First-principles data

Compound; Symmetry; System; measured; Theory; Remark; Volume [Å³/atom]
epsilon-Fe; -; -; Fe (Im-3m): volume 11.78 Å³/atom (diffraction); PBE; -; 10.2
PbMg5S3Se3; Cm; at 8 GPa; -; LDA; -; 21.1
Zn3SSeTe; P3m1; -; -; PW91; -; 24.3
HfO2; P42/nmc; -; HfO2 (P21/c): volume 11.53 Å³/atom (diffraction); LAK; -; 11.2
MgCd2Zn2S5; R3m, no. 160; at 4 gigapascals; -; PET-OMat-S (machine-learned potential); -; 21.7
rhombohedral FeF3; -; -; volume 12.98 Å³/atom (diffraction); SevenNet-l3i5 (machine-learned potential); -; 14.0
NbW2MoSe8; Pmm2; -1.5% uniaxial strain along [001]; -; GFN1-xTB (tight binding); -; 18.5
TiSnSi2O8; Pmmn, no. 59; -; -; rigid-ion Morse (force field); -; 9.8
ScSn3As4; Pm-3m, no. 221; -; -; PBE; -; 23.7
ordered Sn0.25Si0.25Ge0.5; Cm, no. 8; Cm atomic arrangement with 61% mixed pairs; -; MACE-MPA-0 (machine-learned potential); -; 25.0
Ta3S2; Aem2, no. 39; -; volume 18.05 Å³/atom (diffraction); PBE; -; 18.5
CoZn5O6; P3m1, no. 156; (0001) in-plane biaxial strain of +2%; -; rigid-ion Morse (force field); -; 11.8
Sn2Ge3S2Te3; Cm, no. 8; -; -; PET-MAD-S 1.6 (machine-learned potential); -; 27.3
PbSi3C2Ge2; Cmm2, no. 35; -; -; SevenNet-l3i5 (machine-learned potential); doubtful: it relaxed to a cell whose proportions differ from the given one's by over 8%; 17.7
Zr2Mo2InTe8; Imm2, no. 44; (001) in-plane biaxial strain of +0.5%; -; MACE-MPA-0 (machine-learned potential); -; 28.9
ordered In0.5Ga0.5As; P3m1, no. 156; -; -; PBE; -; 26.7
NbMoS3; P21/m, no. 11; -; -; GFN1-xTB (tight binding); -; 17.2
Cd2HgTe3; I-4m2, no. 119; (001) in-plane biaxial strain of -0.8%; -; PET-OMAD-S (machine-learned potential); -; 34.2
Sr2SnRuO6; I4/m, no. 87; -; -; r2SCAN; -; 12.9
InGaAsSb; Pmm2, no. 25; -1.5% axial strain in the [010] direction; -; BLYP; -; 31.8
RuIrSi2; P21, no. 4; -; -; PBEsol; -; 13.0
NiPtAg2Cu4; P4/mmm; -2.4% biaxial strain in the (001) plane; -; EAM (force field); -; 13.5
Hf2TiTaO8; P2, no. 3; -; -; r2SCAN; -; 13.2
ZrTe2; Cmc21, no. 36; -; -; PBE+D3(BJ); -; 29.1